Crystal; Space group; System; observed; Theory; Remark; Result
Ir2Co5; C2/m; -; -; DFT (r2SCAN); -; shortest nearest-neighbor distance 2.558 Å
ZrOsAs; P31m; neutral point defect C_i, 27-atom simulation cell, with respect to the elemental phases; -; r2SCAN+SOC; doubtful: it includes the strain energy of another functional's geometry; E_f 1.0 eV
8H-zinc sulphide; P63mc; point defect Nb_Zn (site 2 of 4), substitution level 1/24; -; DFT (r2SCAN); doubtful; substitution energy E_sub 2.7 eV
CoAg3Cu2; P3m1; (11-20) surface, 6.8 Å film; -; DFT (r2SCAN); doubtful; spin polarization around the Fermi energy -32.54 %
Hf6Zn7(10-11) surface; R-3m; t_film = 13.3 Å; -; DFT-PBEsol; -; E_surf 2.0 J/m2
MgTi4N5; Immm; (010) surface, 6.3 Å film; -; r2SCAN+rVV10; -; DOS within ~0.2 eV of EF 0.290 states/eV per atom
Sr2MgIn2; P4/mbm; -; -; DFT (r2SCAN); -; DOS within ~0.2 eV of EF 0.698 states/eV per atom
α-AgGaO2; R-3m; Al substituting for Ga, 1 in 13; undoped AgGaO2 (3-layer polytype, R-3m): band gap 2.5 eV (powder, diffuse reflectance); SG4; -; "calculated largest energy gap near the Fermi level 0.700 eV; calculated E_LUMO − E_HOMO 0.700 eV"
cesium hexachlorocerate(IV) (Cs2CeCl6); Fm-3m; (1 1 1) surface, t_film = 12.2 Å; -; HISS; -; calculated min. direct gap 4.020 eV
Y3CTe; Cmcm; -; -; rev-vdW-DF2; -; DOS within ~0.4 eV of EF 0.774 states/eV per atom
Ti3Si; Pm-3n; -; -; r2SCAN-L; -; DOS within ~0.4 eV of EF 1.419 states/eV per atom
BeCdSe2(1 1 0) surface; I-42d; t_film = 4.0 Å; -; SCAN; -; EA 3.4 eV